Computed values

With r2SCAN meta-GGA, we obtain for CaRu$_{2}$Si$_{2}$ [No. 70] a volume of 18.3 Å³/atom.

With r2SCAN+rVV10, we obtain for AgAtCl$_{5}$ [No. 2] a volume of 33.0 Å³/atom.

With r2SCAN meta-GGA, we obtain for Mg$_{5}$Zr$_{3}$ [No. 123] a volume of 22.7 Å³/atom.

With r2SCAN meta-GGA, we obtain for Hf$_{6}$AgAs$_{2}$ [No. 189] a volume of 19.7 Å³/atom.

Calculations on KCu$_{2}$H$_{3}$ [No. 63] with r2SCAN meta-GGA yield a volume of 14.4 Å³/atom.

With r2SCAN meta-GGA, we obtain for LiCdPuO$_{5}$ [No. 15] a volume of 14.1 Å³/atom.

Calculations on CaCrIn5 [P4/mmm] with r2SCAN meta-GGA yield a volume of 24.5 Å³/atom.

Calculations on Zr$_{10}$Ga$_{6}$C [No. 162] with r2SCAN meta-GGA yield a volume of 19.2 Å³/atom.

Calculations on C$_{15}$H$_{10}$Cl$_{2}$N$_{4}$O$_{2}$ [No. 2] with r2SCAN+rVV10 yield a volume of 10.8 Å³/atom.

Calculations on Ac$_{2}$IrHg [No. 166] with r2SCAN meta-GGA yield a volume of 33.2 Å³/atom.

Measurements on HfZn2 (Fd-3m) find a volume of 16.34 Å³/atom (diffraction). Calculations on HfZn$_{2}$ [No. 189] with r2SCAN meta-GGA yield a volume of 16.3 Å³/atom.

Calculations on RbKSiOSeS [No. 2] with r2SCAN+rVV10 yield a volume of 26.2 Å³/atom.